compound, space group, case, method, remark, result, measured
NbCoSn half-Heusler, -, -, the RPA on a second structure type (on r²SCAN's orbitals), -, relative energy of the ZrBeSi-type form by the RPA 245 meV per atom, -
Li2FeTiO4, "Cm, #8", -, HSE06, -, calculated least direct gap 1.37 eV, -
Mg6Ni16As7, "Fm-3m, #225", -, r2SCAN, -, formation energy -0.34 eV per atom, -
SbSiSe, C2/m, -, r²SCAN+rVV10, -, shear modulus 16 GPa; Young's modulus 39 GPa, -
NaSbTe2, R-3m, -, HSE06, -, calculated least direct gap 1.47 eV, "NaSbTe2 (alloy, Fm-3m): band gap = 0.47 eV"
KGeH2, "P1, #1", -, r2SCAN, -, shear modulus 8 GPa; Young's modulus 19 GPa, -
Mo13O33, "P1, #1", -, r²SCAN+U, the magnetic order is undecided, net magnetic moment 0.00 μB per atom, -
Li2ZnSiTe4, I-42m, -, r²SCAN+rVV10, -, formation energy -0.59 eV per atom, -
ZnBeSi2N4, "Pc, #7", (011) slab, r2SCAN, may be polar, surface energy 2.18 J/m², -
BaAu, "Pnma, #62", -, r2SCAN, -, bulk modulus 34 GPa, -
Ca5(BO3)3F, Cm, -, r2SCAN, -, shear modulus 37 GPa; Young's modulus 97 GPa, -
lithium niobite (LiNbO2), -, -, HSE06, -, calculated band gap 2.41 eV, -